DFT results

* cubic MgTi₂O₄: GGA-PBEsol bulk modulus 184 GPa
* monoclinic In₃Al₂GaN₃As₃ in No. 8: PET-MAD-S 1.6 (machine-learned potential) bulk modulus 91 GPa
* monoclinic ordered Hf₀.₂₅Zr₀.₃₇₅Ti₀.₃₇₅N in No. 10: SevenNet-l3i5 (machine-learned potential) bulk modulus 251 GPa
* zincblende magnesium selenide in No. 216: GGA-PBEsol bulk modulus 47 GPa [experimental value: MgSe (Fm-3m): bulk modulus = 62.8 GPa (powder, energy-dispersive X-ray diffraction under pressure)]
* cubic niobium carbide in No. 225, on the lattice of VC: PET-OMAD-S (machine-learned potential) bulk modulus 763 GPa [experimental value: unstrained NbC (NaCl type, Fm-3m): bulk modulus = 311 GPa]
* cubic TiRu in No. 221, on the lattice of HfRu: MACE-MPA-0 (machine-learned potential) bulk modulus 98 GPa
* V7Fe6 in R-3m: PET-OMat-S (machine-learned potential) bulk modulus 167 GPa
* bcc molybdenum: GGA-PBEsol bulk modulus 278 GPa [experimental value: bulk modulus = 261.2 GPa (bcc, polycrystal, 298 K)]
* c-boron phosphide: AM05 bulk modulus 158 GPa [experimental value: bulk modulus = 172 GPa]
* trigonal Ga₂AlAsSb₂ in No. 156: GGA-PBEsol bulk modulus 56 GPa
* Ni7Ru in Fm-3m: r²SCAN (remark: doubtful) bulk modulus 220 GPa
* monoclinic ordered SnS₁.₂₅Se₀.₇₅ in No. 6, Pm order with 50% unlike pairs: MACE-MPA-0+D3(BJ) (machine-learned potential) bulk modulus 37 GPa
* Ba in Fm-3m: GGA-PBEsol bulk modulus 9 GPa [experimental value: Ba (bcc, Im-3m): bulk modulus = 10.3 GPa (298 K, annealed)]
* trigonal ordered Zn₀.₅Hg₀.₅Se₀.₅Te₀.₅ in No. 156: PET-OMat-S (machine-learned potential) bulk modulus 41 GPa
* wurtzite GaN in P63mc: MACE-MPA-0 (machine-learned potential) bulk modulus 155 GPa [experimental value: bulk modulus = 193 GPa (hexagonal, isotropic Voigt average from measured single-crystal stiffnesses)]
* TlTcO4 in I41/a: GGA-PBEsol bulk modulus 25 GPa